Simulation summary

[DFT-HSE06] orthorhombic perovskite ScVO₃, +1% uniaxial strain along [010]: a = 5.413 Å, b = 7.515 Å, lattice parameter c = 5.036 Å, mass density = 4.665 g/cm³, average nearest-neighbor distance ⟨dNN⟩ = 1.985 Å, minimum distance from O to its nearest neighbors = 1.942 Å; vs experimental value: ScVO3 (Pnma): a = 5.401, b = 7.501, c = 5.071 Å (295 K, on the paper's own axes)
[DFT-r2SCAN] La4PtSe3 (Cmmm), +1% uniaxial strain along [010]: a = 8.704 Å, b = 12.53 Å, lattice parameter c = 4.227 Å, mass density = 7.112 g/cm³, average nearest-neighbor distance ⟨dNN⟩ = 3.001 Å, minimum distance from Se to its nearest neighbors = 3.034 Å
[DFT-HSE06] zircon-type ScVO4 (I41/amd), +2% biaxial strain in the (001) plane: a = 6.925 Å, lattice parameter c = 6.032 Å, mass density = 3.672 g/cm³, average nearest-neighbor distance ⟨dNN⟩ = 1.781 Å, minimum distance from V to its nearest neighbors = 1.698 Å, distance from V to its farthest first-shell neighbor = 1.698 Å; vs experimental value: unstrained ScVO4 (I41/amd): a = 6.779, c = 6.132 Å (powder X-ray diffraction), density = 3600 kg/m³
[DFT-r2SCAN] Al₆C₃N₂ (R-3m): a = 3.253 Å, lattice parameter c = 40.22 Å, mass density = 3.053 g/cm³, average nearest-neighbor distance ⟨dNN⟩ = 1.897 Å, minimum distance from Al to its nearest neighbors = 1.814 Å, distance from Al to its farthest first-shell neighbor = 2.007 Å; vs experimental value: a = 3.248, c = 40.03 Å (X-ray diffraction), density = 3.076 g/cm³ (X-ray density, X-ray diffraction)